First-principles data

[PET-OMat-S (machine-learned potential)] BaAg5 (P6/mmm): ΔHf = -0.18 eV/atom
[optB88-vdW] K3NbSe2Te2 (Fmm2) (remark: doubtful: it includes the strain energy of another functional's geometry): ΔHf = -1.05 eV/atom
[DFT-r2SCAN] NaLa2TlS4 (P2/m): ΔHf = -1.93 eV/atom
[DFT-HSE06] Hf2TiWNi2Si6 (Cm) (remark: doubtful: it includes the strain energy of another functional's geometry): ΔHf = -0.45 eV/atom
[PET-OMat-S (machine-learned potential)] TiTa2NiAl8 (Fmmm), Fmmm order with 100% unlike pairs: ΔHf = -0.27 eV/atom
[r2SCAN+rVV10] Y2Ni4In3 (P-3m1) (remark: doubtful: it includes the strain energy of another functional's geometry): ΔHf = -0.36 eV/atom
[DFT-PBEsol] MgMn2SnO6 (R3): ΔHf = -1.91 eV/atom
[MACE-MPA-0 (machine-learned potential)] Ta2AlC MAX phase (P6_3/mmc): ΔHf = -0.57 eV/atom
[DFT (LDA)] Ti4MoRh3 (P4/mmm) (remark: doubtful: it includes the strain energy of another functional's geometry): ΔHf = -0.63 eV/atom
[MACE-MPA-0 (machine-learned potential)] Y2Ta2Rh3 (R-3m): ΔHf = -0.44 eV/atom
[DFT-r2SCAN] PbHgSe2 (R-3m): ΔHf = -0.37 eV/atom
[OFR2] TiFeSi2 (Fm-3m): ΔHf = -0.17 eV/atom
[optB88-vdW] iridium monosilicide (P2_1/c) (remark: doubtful: it includes the strain energy of another functional's geometry): ΔHf = -0.45 eV/atom; vs expt.: IrSi (Pnma): formation enthalpy = -128 kJ/mol (298 K)
[DFT-HSE06] TiSnSSe3 (Cm) (remark: doubtful: it includes the strain energy of another functional's geometry): ΔHf = -0.78 eV/atom
[DFT-PBEsol] Cr2TaNb2N5 (P1): ΔHf = -0.89 eV/atom
[DFT-PBEsol] Fe3Co2PdNi6 (Pm): ΔHf = -0.01 eV/atom
[DFT-r2SCAN] IrGe (P6_3mc): ΔHf = 0.20 eV/atom; vs expt.: IrGe (Pnma): formation enthalpy = -66.2 kJ/mol (by direct synthesis calorimetry)
[DFT-r2SCAN] Fe8GaGe2 (Immm): ΔHf = 0.00 eV/atom
[DFT-r2SCAN] Ta4Mo3 (I4/mmm): ΔHf = -0.17 eV/atom
[DFT-PBEsol] ZrCr2B4 (Immm): ΔHf = -0.61 eV/atom
[DFT-HSE06] YNiLi (Pmma) (remark: doubtful: it includes the strain energy of another functional's geometry): ΔHf = -0.20 eV/atom
[DFT (LDA)] Mn4C2PSe (P-6m2) (remark: doubtful: it includes the strain energy of another functional's geometry): ΔHf = -0.08 eV/atom
[PET-OMAD-S (machine-learned potential)] IrRh6In (P4/mmm): ΔHf = -0.09 eV/atom
[DFT-PBEsol] YRu3AlSn (P-6m2): ΔHf = -0.22 eV/atom